DFT results

trigonal CdZn4Te5 (P3m1, trigonal) by Stillinger-Weber (force field) (remark: without LO-TO splitting) → highest-frequency Γ mode without LO–TO splitting 276 cm-1
cubic CaHgNi4 (F-43m, cubic) by PBEsol (remark: without LO-TO splitting) → highest-frequency Γ mode without LO–TO splitting 296 cm-1
orthorhombic CuZr3N (Pmmm, orthorhombic) by PBEsol (remark: without LO-TO splitting) → highest-frequency Γ mode without LO–TO splitting 620 cm-1
tetragonal Mn2FeCoAl8 (I4/mmm, tetragonal) by r2SCAN (remark: doubtful; without LO-TO splitting) → highest-frequency Γ mode without LO–TO splitting 449 cm-1
trigonal Ge4SiC3 (P3m1, trigonal) by LDA (remark: without LO-TO splitting) → highest-frequency Γ mode without LO–TO splitting 1021 cm-1
rhombohedral HgIn4Sb4S (R3m, rhombohedral), +2% uniaxial strain along [1-100], other dimensions held by r2SCAN (remark: without LO-TO splitting) → highest-frequency Γ mode without LO–TO splitting 298 cm-1
tetragonal La4Rh4PbSi3 (I4mm, tetragonal) by PBEsol (remark: without LO-TO splitting) → highest-frequency Γ mode without LO–TO splitting 326 cm-1
fergusonite YTaO4 (C2/c, monoclinic), +3% uniaxial strain along [100] by r2SCAN (remark: without LO-TO splitting) → highest-frequency Γ mode without LO–TO splitting 812 cm-1; vs lab value: unstrained YTaO4 (C2/c): highest zone-centre phonon = 825 cm⁻¹ (powder, Raman at room temperature)
D019 Fe3Ga (P63/mmc), +1.6% uniaxial strain along [0001], other dimensions held by PET-OMat-S (machine-learned potential) (remark: without LO-TO splitting) → highest-frequency Γ mode without LO–TO splitting 279 cm-1
orthorhombic Ir2CuZn3 (Cmmm, orthorhombic), on the lattice of Ir2AuZn3 by PBEsol (remark: without LO-TO splitting) → highest-frequency Γ mode without LO–TO splitting 234 cm-1
tetragonal BeAg2TiSe4 (I-4, tetragonal) by HSE06 (remark: without LO-TO splitting) → highest-frequency Γ mode without LO–TO splitting 446 cm-1
tetragonal PdPtAgGa (I4/mmm, tetragonal), +2% biaxial strain in the (001) plane, other dimensions held by PBEsol (remark: without LO-TO splitting) → highest-frequency Γ mode without LO–TO splitting 213 cm-1